Computed values

DFT-PBE run on C49 TiSi2 (Cmcm), (001) slab, 7.2 Å thick film finished: work function = 4.43 eV; vs expt.: TiSi2 (Fddd): work function 4 eV
DFT (LDA) run on MnP-type NiGe, (010) slab, 6.9 Å thick film finished: work function = 4.85 eV
DFT-PBEsol run on WNi (P4/mmm), (110) slab, 11.3 Å thick film finished: work function = 4.47 eV
DFT (LDA) run on TiVSi4 (P21/m), (010) slab, 5.3 Å thick film finished: work function = 4.60 eV
vdW-DF-C09 run on MnFeNi (P3m1), (11-20) slab, 4.9 Å thick film (remark: doubtful) finished: work function = 4.31 eV
DFT (LDA) run on cubic LaH2, (110) slab, 5.9 Å thick film finished: work function = 2.18 eV
r2SCAN+D3(BJ)-ATM+SOC run on ZrTa (Cmmm), (010) slab, 14.3 Å thick film finished: work function = 3.94 eV
DFT-PBEsol run on Fe3Pt, (111)-oriented film, thickness ≈ 9 Å, Mn substituted for the outermost Fe finished: work function = 4.56 eV
DFT-PBEsol run on CaPtGa (Pnma), (010) surface, 4.4 Å film finished: work function = 2.77 eV
DFT-PBE run on ScPdSb, (110)-oriented film, thickness ≈ 9 Å, indices referred to the ordered cell, Cd substituted for the outermost Sb finished: work function = 3.88 eV
LAK run on C (R-3m), sheet, 3 layers finished: work function = 4.27 eV; vs expt.: C (bilayer graphene on H-terminated SiC, P63/mmc): work function 4.92 eV (few layers, 2 layers, frequency-modulated Kelvin probe force microscopy)
DFT-PBEsol run on NiCu5 (C2/m), (010) slab, 3.8 Å thick film finished: work function = 4.71 eV
DFT-PBEsol run on NiPt (R-3m), (11-20) slab, 5.4 Å thick film finished: work function = 5.11 eV
DFT-PBE run on Co2CdSi (P4/mmm), (110) slab, 5.9 Å thick film finished: work function = 4.45 eV
DFT-PBE run on Co2PtPd (Pmmm), (110) slab, 6.5 Å thick film finished: work function = 5.07 eV
DFT (LDA) run on ZnAl2 (Immm), (001) slab, 4.2 Å thick film finished: work function = 4.34 eV